formula  symmetry  system  lab value  method  remark  result
(11-20)-oriented N2SiZn surface  P3m1  t_film = 7.6 Å  -  revPBE+D3(BJ)  doubtful: it includes the strain energy of another functional's geometry  surface energy 1.59 J/m2
Ge5Si  P2_1  Bi-for-Si substitution (Bi(Si)), on 1 of 4 sublattice sites  -  DFT (PBEsol)  -  calculated gap between filled and empty levels 0.000 eV
Mn3W  Fm-3m  -  -  DFT (PBEsol)  -  density of states within about 0.4 eV of the Fermi level 1.219 states/eV per atom; spin polarisation near the Fermi level 61.84 %; largest spin moment on one atom 2.464 μB
(0 0 1)-oriented Au4Pd surface  C2/m  t_film = 18.0 Å  -  DFT (PBE)  doubtful: it includes the strain energy of another functional's geometry  surface energy 0.85 J/m2
Al3FeNi3Zn  P4mm  -  -  SevenNet-0 (machine-learned potential)  -  lowest optical phonon at the zone centre (negative if imaginary) 89.57 cm⁻¹
rock-salt LiBr  Fm-3m  (001) surface, 8.1 Å film  -  DFT (PBEsol)  -  electron affinity 1.68 eV
(10-10)-oriented Au2CuSn3 surface  P-3m1  t_film = 7.4 Å  -  r2SCAN meta-GGA  doubtful: it includes the strain energy of another functional's geometry  surface energy 0.74 J/m2
(11-20)-oriented ordered In0.5Ga0.5Sb0.5As0.5 surface  P3m1  t_film = 8.6 Å  -  DFT-LDA  doubtful: it includes the strain energy of another functional's geometry  surface energy 0.39 J/m2
ordered In0.25Al0.25Ga0.5P  Cm  -  -  DFT (PBE)  -  density 3.793 g/cm³; mean distance to the nearest neighbour 2.404 Å; lattice constant a 14.74 Å; lattice constant b 3.957 Å; lattice constant c 6.871 Å; β of the conventional cell 117.7 °
Bi3SbSeTe5  Pm  2D form, 1L  -  HSE06@PBE  doubtful  ionization energy 5.50 eV
CrHfN3Ti  Imm2  -  -  vdW-DF-cx  -  density of states within about 0.2 eV of the Fermi level 0.363 states/eV per atom; spin polarisation near the Fermi level -19.88 %; largest spin moment on one atom 2.298 μB
CdZn3S2Se2  P3m1  P substituting for Se (next to 1 Cd and 3 Zn), 12.5% P  -  DFT (PBE)  doubtful: the moment doesn't fit the electron count, so bands are partly filled on this k-mesh  calculated widest gap near the Fermi level 1.050 eV; calculated gap between filled and empty levels 0.000 eV
rock-salt CSc  -  -  -  MACE-MPA-0 (machine-learned potential)  -  highest zone-centre vibration of the computed cell 500.4 cm⁻¹
Pb3S4Sn  Pm-3m  -  -  MACE-MPA-0 (machine-learned potential)  doubtful: the cell and its end members may not have kept one structure  energy of mixing from PbS and SnS in the Fm-3m structure 4.100 meV/atom
γ-AlH3  -  -  a = 5.381, b = 7.356, c = 5.775 Å (synchrotron X-ray powder diffraction, on the paper's own axes)  DFT (PBE)  -  lattice constant a 5.447 Å; lattice constant b 7.422 Å; lattice constant c 5.805 Å
HfTiN  Cmmm  neutral N vacancy (next to 4 Hf and 2 Ti), 24-atom cell  -  WC  -  density of states within about 0.4 eV of the Fermi level 0.570 states/eV per atom
MoWS4  P-6m2  neutral O interstitial, 24-atom cell  undoped MoWS4 (alloy, P63/mmc): band gap = 1.4 eV (photoluminescence at ambient conditions)  DFT-LDA  -  calculated widest gap near the Fermi level 0.671 eV; calculated gap between filled and empty levels 0.671 eV
(0 0 1)-oriented C49 Si2Ti surface  -  t_film = 3.5 Å  bulk Si2Ti (C49, Cmcm): band gap = 0 eV (metallic, no gap)  r2SCAN meta-GGA  -  calculated band gap 0.00 eV
Cu  Fm-3m  (001) surface, 10.7 Å film  -  DFT-LDA  doubtful  density of states within about 0.2 eV of the Fermi level 0.321 states/eV per atom
(0 1 0)-oriented O2Si surface  Cc  t_film = 4.4 Å  O2Si (amorphous): mean surface energy = 0.26 J/m² (296 K, total surface energy, anhydrous, heat of solution)  non-SCC DFTB (tight binding)  -  surface energy 0.70 J/m2
Ge3Si3N8  P-6  Bi substituting for Ge, 1 in 6  -  r2SCAN+rVV10  doubtful: it includes the strain energy of another functional's geometry  substitution energy 5.36 eV
SSeTi  P3m1  2D form, 2 ML  -  DFT (PBEsol)  -  density of states within about 0.2 eV of the Fermi level 0.247 states/eV per atom
Pb3SeTe2  I4/mmm  (110) surface, 6.3 Å film  -  PBE0@PBE  -  electron affinity 2.89 eV
Ba2ZrNbO6  Fm-3m  neutral Ba vacancy, 30-atom cell  -  DFT (PBE)  -  mean outward shift of the defect site's first shell of neighbours 0.052 Å; largest shift of a host atom 0.105 Å